pyrochlore Lu2Ti2O7 (Fd-3m), -1% uniaxial strain along [001] / HSE06 hybrid DFT / theoretical smallest direct gap: 4.279 eV
Rb2Ag2ThO4 (C2/m) / r2SCAN meta-GGA / static dielectric constant: 10
MoSi2-type Au2Al (I4/mmm), +0.5% biaxial strain in the (001) plane / WC / theoretical band gap: 0.0 eV [experimental value: unstrained Au2Al (phase not stated): band gap 0 eV (metallic, no gap)]
Na2TiF6 (P-31m) / SCAN / formation energy: -3.4 eV per atom
Mg3Se2Te (Imm2) / PET-MAD-S 1.6 (machine-learned potential) (remark: without LO-TO splitting) / highest zone-center phonon frequency: 296 cm⁻¹
LaCuO2 (C2/m) / DFT (PBEsol) (remark: doubtful: it relaxed to a cell whose proportions differ from the given one's by over 8%) / volume: 18 Å³ per atom [experimental value: LaCuO2 (R-3m): volume 18.10 Å³/atom (diffraction)]
V10InGa (C2/m) / r²SCAN+D3(BJ) / density of states within about 0.4 eV of the Fermi level: 0.884 states/eV per atom / energy of mixing from V5In and V5Ga in the Cmmm structure: 10.28 meV/atom
MgHgZnCdTe4 (Cm) / AM05 / volume: 33 Å³ per atom